Benchmark for CrSbSe3 (Pnma)

Band gap: calculated: HSE06 1.24 eV; r2SCAN+rVV10 0.86 eV; PBE 0.58 eV; r²SCAN 0.90 eV | experiment: 0.7 eV (polycrystal, resistivity against temperature)
Curie temperature: calculated: r2SCAN+rVV10 142 K | experiment: 71 K (from Arrott plots of the magnetisation, on a single crystal)
Net moment: calculated: PBE 0.6 μB/atom; r2SCAN+rVV10 0.6 μB/atom; r²SCAN 0.6 μB/atom | experiment: 0.6 μB (saturation moment per atom, polycrystal, saturation magnetisation by VSM at 1.8 K)